Calculated properties

Sn4SSeTe2 (space group R3m, #160), +2.4% (11-20) biaxial strain by HSE06 hybrid DFT (remark: doubtful: the cells may differ in a second way, such as a distortion that only some of them made, so their differences needn't come from the stated change) -> calculated band gap 0.31 eV
stannite SnHgCu$_{2}$S$_{4}$, +1.5% biaxial strain in the (001) plane by DFT-LDA (remark: without LO-TO splitting) -> top optical phonon 347 cm-1
ZnCu$_{2}$GeTe$_{2}$Se$_{2}$ (space group P1, no. 1) by GGA-PBEsol -> calculated band gap 0.00 eV
TaHfB$_{4}$ (space group Pmmm, no. 47) by HSE06 hybrid DFT (remark: without LO-TO splitting) -> top optical phonon 808 cm-1
NaScBa$_{2}$O$_{4}$ (space group P4/mmm, no. 123) by GGA-PBEsol -> lowest optical phonon at the zone centre (negative if imaginary) 66.99 cm⁻¹
KAg3SnSe4 (space group P-43m) by PET-OMat-S (machine-learned potential) (remark: without LO-TO splitting) -> top optical phonon 234 cm-1
Zn$_{2}$CdO$_{3}$ (space group Imm2, no. 44) by r2SCAN meta-GGA -> lowest optical phonon at the zone centre (negative if imaginary) 77.56 cm⁻¹, mean lattice thermal conductivity at 300 K 16.12 W/(m K), mean lattice thermal conductivity at 300 K with a single isotope of each element 17.00 W/(m K)
Ga$_{3}$RuCa$_{2}$ (space group R-3m, no. 166) by PBEsol+DMFT -> largest lasting moment of a d shell in the paramagnet 0.157 μB, largest instantaneous moment of a d shell 1.439 μB, mass enhancement of the quasiparticles 1.103
CrB-type YGe (space group Cmcm), -0.8% biaxial strain in the (001) plane by HSE06 hybrid DFT (remark: without LO-TO splitting) -> top optical phonon 218 cm-1
SrZnO2 (space group P3121) by r2SCAN+D3(BJ) -> mean electron mass 0.38 m_e
Ruddlesden-Popper PbBa$_{2}$O$_{4}$ by GGA-PBEsol -> volume 17.5 Å³/atom; vs experimental value: volume = 17.53 Å³/atom (diffraction)
PbZr$_{2}$GeS$_{6}$Se$_{2}$ (space group Cm, no. 8), at 4.5 GPa by PET-OMat-S+D3(BJ) (machine-learned potential) -> volume 20.3 Å³/atom
Sc$_{2}$Ti$_{6}$O (space group P-3m1, no. 164) by MACE-MPA-0 (machine-learned potential) -> lowest optical phonon at the zone centre (negative if imaginary) 112.1 cm⁻¹
SnGe$_{6}$Pb (space group R3m, no. 160) by GAM -> density of states within about 0.2 eV of the Fermi level 0.209 states/eV per atom
TaCsAs$_{2}$ (space group I-42d, no. 122) by HSEsol -> calculated band gap 0.34 eV
PtRu (space group P-6m2, no. 187) by GGA-PBEsol -> phonon-limited resistivity at 300 K 18.7 μΩ cm